First-principles data

According to HSE12s, CaIrO4(010) (P21/c) (5.1 Å thick) has a valence band maximum below the vacuum level of 6.92 eV.
At the OFR2 level, Y2IrPdC (P4/mmm) shows a near-Fermi-level density of states (DOS, window half-width ≈ 0.4 eV) of 0.412 states/eV per atom.
At the r2SCAN+D3(BJ)-ATM level, a neutral Sr vacancy (4-fold site) in Sr5Au2Ga (Fmmm) (32-atom cell, from the pure elements) (remark: doubtful: it includes the strain energy of another functional's geometry) shows a defect formation enthalpy ΔH_f of 0.75 eV.
According to r2SCAN, InGa6P7 (P1) has a unit cell dimension a of 5.516 Å, a lattice parameter b of 6.750 Å and a lattice constant c of 8.721 Å.
According to PBEsol, Ag_Au (8-fold site) in MgAu6 (P4/mmm) (1 out of 24) has a substitution energy of 0.05 eV.
At the PBEsol level, BaSrPtSi(11-20) (R3m) (8.5 Å thick) shows a WF of 2.63 eV.
At the HSE06 level, La3IrO7 (Cmcm) shows a volume per atom of 14.5 A^3/atom.
According to r2SCAN+D3(BJ)-ATM, TiAu3Zn2(110) (P4/mmm) (8.6 Å thick) has a WF of 4.54 eV.
At the PBEsol+D3(BJ) level, a sheet of SbSeCl (P21/m) (2 layers) shows a hole eff. mass (directional harmonic avg.) of 1.229 m_0.
At the HSE06 level, Ni8SnAs2(001) (P-1) (18.0 Å thick) (remark: doubtful: it includes the strain energy of another functional's geometry) shows a surface energy of 1.68 J/m^2.
At the r2SCANh level, neutral V_Se (site 1 of 4) in KLaGeSe4 (P21) (28-site supercell) shows a theoretical widest band gap in the vicinity of the Fermi level of 2.539 eV and a theoretical gap between the highest occupied and lowest unoccupied levels of 2.539 eV.
According to PBEsol, Pb3SnS3Se (R3m) has a theoretical gap between the highest occupied and lowest unoccupied levels of 0.119 eV.
According to r2SCAN+SOC, a neutral Ti vacancy (site 1 of 3) in HfTi3Al2C2 (P3m1) (32-atom cell, from the pure elements) has a defect formation enthalpy ΔH_f of 6.08 eV.
At the HSE06 level, V4Pt5Au(110) (P4/mmm) (3.8 Å thick) shows a near-Fermi-level density of states (DOS, window half-width ≈ 0.2 eV) of 0.757 states/eV per atom.
According to r2SCAN, In2F3(110) (C2/m) (8.2 Å thick) has a valence band maximum below the vacuum level of 5.39 eV.
According to MS-PBEl, Sb_As in Al2PAs (R-3m) (with 12.5% antimony) has a near-Fermi-level density of states (DOS, window half-width ≈ 0.4 eV) of 0.293 states/eV per atom.
At the LDA level, In substituting for B (site 3 of 3) in AlBN2 (Imm2) (12.5% In) shows a theoretical widest band gap in the vicinity of the Fermi level of 2.145 eV and a theoretical gap between the highest occupied and lowest unoccupied levels of 2.145 eV.
At the PBEsol level, neutral Br_i in RbTlClBr (P4/mmm) (32 atoms per supercell, pure elements as reference) shows a defect formation enthalpy ΔH_f of 0.17 eV.
At the LDA level, K2NiF4-type Sr2CrO4(001) (18.8 Å thick) shows a theoretical bandgap energy of 0.00 eV. As measured, Sr2CrO4 (I4/mmm) has a band gap of 0.3 eV (film, in-plane optical conductivity).
At the r2SCAN level, TiFe2Al5(100) (I4/mmm) (3.9 Å thick) shows an average nearest-neighbor distance of 2.514 Å, a film thickness t from the outermost nuclear positions of 2.152 Å and a shortest interatomic distance of 2.414 Å.
According to r2SCAN, neutral Ag_Ga in ScAgGa (P-6m2) (36-site supercell) has a near-Fermi-level density of states (DOS, window half-width ≈ 0.4 eV) of 0.576 states/eV per atom.
At the SG4 level, Y2PtAl(110) (P4/mmm) (7.5 Å thick) shows a near-Fermi-level density of states (DOS, window half-width ≈ 0.2 eV) of 0.819 states/eV per atom.
According to PBEsol, Co4NiCu (P3m1) has a bulk modulus B_0 of 218 GPa.
According to N12, neutral B_i in Ta5WAl2C4 (P-3m1) (48-site supercell) has a near-Fermi-level density of states (DOS, window half-width ≈ 0.4 eV) of 0.339 states/eV per atom.